KClO4 (Pnma): calculated and measured properties

Bulk modulus
- measured: 19.3 GPa
- measured: 20.7 GPa (orthorhombic, powder, high-pressure EDXRD)
- calculated, r2SCAN+rVV10: 26 GPa
- calculated, DFT (r2SCAN): 21.6 GPa

Density
- measured: 2.52 g/cm³ (rhombic, 283 K)
- measured: 2.524 g/cm³ (orthorhombic, 284 K, listed as specific gravity)
- measured: 2.5 g/cm³
- measured: 2.5298 g/cm³ (orthorhombic, 298 K)
- calculated, r2SCAN+rVV10: 2.68 g/cm³
- calculated, DFT (PBEsol): 2.538 g/cm³
- calculated, hybrid DFT (HSE06): 2.42 g/cm³
- calculated, DFT (r2SCAN): 2.57 g/cm³
- calculated, DFT (PBE): 2.36 g/cm³

Formation energy
- measured: -432.75 kJ/mol, or -0.74753 eV/atom (formation enthalpy, 298 K)
- measured: -433.46 kJ/mol, or -0.74875 eV/atom (formation enthalpy, 298 K)
- calculated, DFT (PBEsol): -0.763 eV/atom
- calculated, DFT (PBE): -0.635 eV/atom
- calculated, B3LYP: -0.555 eV/atom
- calculated, r2SCAN0: -0.705 eV/atom
- calculated, hybrid DFT (HSE06): -0.632 eV/atom
- calculated, HSEsol: -0.731 eV/atom
- calculated, BLYP: -0.501 eV/atom
- calculated, r2SCAN+D3: -0.786 eV/atom
- calculated, r2SCAN+rVV10: -0.803 eV/atom
- calculated, DFT (r2SCAN): -0.737 eV/atom
- calculated, HSE06+D3: -0.733 eV/atom
- calculated, PBE0: -0.635 eV/atom
- calculated, DFT (LDA): -1.013 eV/atom
- calculated, PBE+D3: -0.727 eV/atom

Volume
- measured: 14.80 Å³/atom (120 K, diffraction)
- calculated, DFT (PBEsol): 15.11 Å³/atom
- calculated, HSE06+D3: 14.74 Å³/atom
- calculated, PET-OMAD-S (machine-learned potential): 15.24 Å³/atom
- calculated, r2SCAN+D4: 14.6 Å³/atom
- calculated, r2SCAN0: 14.82 Å³/atom
- calculated, DFT (PBE): 16.25 Å³/atom
- calculated, BLYP: 17.12 Å³/atom
- calculated, DFT (LDA): 13.51 Å³/atom
- calculated, AFQMC on the volume (with the RPA's size correction and r2SCAN's curve): 14.51 Å³/atom
- calculated, DFT (r2SCAN): 14.94 Å³/atom
- calculated, PBE+D3: 15.36 Å³/atom
- calculated, r2SCANh: 14.87 Å³/atom
- calculated, PBE0: 15.83 Å³/atom
- calculated, hybrid DFT (HSE06): 15.84 Å³/atom

Band gap
- measured: 6.0 eV (approximate value)
- calculated, DFT (LDA): 6.09 eV
- calculated, PBE0: 8.69 eV
- calculated, hybrid DFT (HSE06): 8.00 eV
- calculated, DFT (PBE): 5.54 eV
- calculated, BLYP: 5.26 eV
- calculated, PBE+D3: 5.53 eV
- calculated, HSEsol: 8.12 eV
- calculated, DFT (r2SCAN): 6.76 eV
- calculated, G₀W₀@r2SCAN: 10.28 eV
- calculated, PBE+D3(BJ): 5.69 eV
- calculated, DFT (PBEsol): 5.75 eV
- calculated, r2SCAN+D3: 6.84 eV
- calculated, an optimally tuned hybrid: 11.09 eV
- calculated, revPBE: 5.45 eV

Static dielectric constant
- measured: 5.9 (298 K, at 2 MHz)
- calculated, r2SCAN0: 5.69
- calculated, r2SCANh: 5.74
- calculated, r2SCAN+D4: 5.55
- calculated, DFT (PBEsol): 7.4
- calculated, hybrid DFT (HSE06): 6.91
- calculated, r2SCAN+D3: 5.49
- calculated, B3LYP: 7.26
- calculated, DFT (LDA): 5.99
- calculated, r2SCAN+rVV10: 5.34
- calculated, PBE+D3: 6.18
- calculated, DFT (PBE): 8.02
- calculated, DFT (r2SCAN): 5.82
- calculated, PBE0: 6.93
- calculated, HSEsol: 6.64